DFT results

ordered Ge0.5Si0.5O2 (#4); PET-OMat-S+D3(BJ) (machine-learned potential); mean atomic volume: 14 Å^3/atom
CsMnO2 (#64); PBE+U; heat of formation: -1.8 eV per atom
HfN (Fm-3m), on the lattice of TiN; GGA-PBE; electronic DOS in a window of about ±0.2 eV centered on the Fermi energy: 0.251 states/eV per atom; Fermi-surface average of vF: 12.45 10⁵ m/s
LaMgO4Sc (#107); SevenNet-l3i5 (machine-learned potential) (remark: without LO-TO splitting); highest-frequency Γ mode without LO–TO splitting: 791 cm-1
Al2BiO6Sc (#146), uniaxial [0001] strain of +1.6%; GGA-PBE; hole eff. mass (directional harmonic avg.): 1.810 m_e; strain energy: 1.576 meV per atom; stress along the uniaxial loading direction (positive for tension): 3.293 GPa
CoFePd2 (#225); GGA-PBEsol; unit-cell parameter a: 5.958 Å; ρ: 10.29 g/cm³; mean nearest-neighbor separation: 2.580 Å
AlGaIn2O6 (#146); SevenNet-0 (machine-learned potential); arithmetic mean of the Voigt and Reuss shear moduli: 67.84 GPa; Young's modulus E in the Hill approximation: 177.8 GPa; stiffness matrix element C11: 296.8 GPa; stiffness matrix element C12: 140.1 GPa; stiffness matrix element C13: 89.20 GPa; stiffness matrix element C33: 211.3 GPa
CoFe2MnNi2 (#10), uniaxial [010] strain of +0.8%; GGA-PBE; unit-cell parameter a: 4.154 Å; lattice parameter b: 2.784 Å; unit-cell edge length c: 6.223 Å; ρ: 8.102 g/cm³; mean nearest-neighbor separation: 2.459 Å; min. Co–1NN distance: 2.485 Å
CuPt-ordered Ga0.5Al0.5As (#160); GW (G0W0@PBEsol); calculated Eg^dir: 1.197 eV
W3SnS3Se5 (P3m1); PBE+D3(BJ); ρ: 8.019 g/cm³; mean nearest-neighbor separation: 2.522 Å; unit-cell parameter a: 3.316 Å; unit-cell edge length c: 25.26 Å; mean distance d_avg of the 6 nearest atoms from the Sn site: 2.636 Å
BaO6SrTi2 (#123), at 12 GPa; CHGNet 0.3.0 (machine-learned potential); mean atomic volume: 12 Å^3/atom
NTi; GGA-PBE; mean atomic volume: 10 Å^3/atom [lab value: volume 9.49 Å³/atom (diffraction)]